First-principles data

| formula | symmetry | system | theory | cell volume per atom [Å³ per atom] | experimental value |
|---|---|---|---|---|---|
| Nb₂VRh | P4/mmm | - | PET-OMat-S (machine-learned potential) | 16.0 | - |
| Ta₁₀VMo | C2/m | - | r2SCAN+rVV10 | 17.3 | - |
| BaCu2 | P6/mmm | - | DFT-LDA | 22.6 | - |
| NiAsTe | Pmn2₁ | - | r2SCAN+rVV10 | 19.2 | - |
| tetragonal BaWO₄ | - | at 4.5 GPa | PET-OMat-S (machine-learned potential) | 16.5 | - |
| Cd₂HgZnTe₄ | Pm | - | Stillinger-Weber (force field) | 32.4 | - |
| η-Ti₃N₂ | - | - | DFT (PBEsol) | 10.9 | - |
| InGaPAs | P3m1 | -0.8% biaxial strain in the (10-10) plane | PET-OMAD-S (machine-learned potential) | 23.8 | - |
| Ca₂CdI₆ | C2/m | - | rVV10 | 38.9 | - |
| body-centered cubic Ta | - | +1.2% uniaxial strain along [111] | PET-OMat-S (machine-learned potential) | 18.3 | unstrained Ta (Im-3m): volume 18.01 Å³/atom (diffraction) |
| HgCdSSe | R3m | - | DFT (PBEsol) | 26.7 | - |
| Au₂CuSn | R3m | -0.5% biaxial strain in the (10-10) plane | SevenNet-0 (machine-learned potential) | 19.7 | - |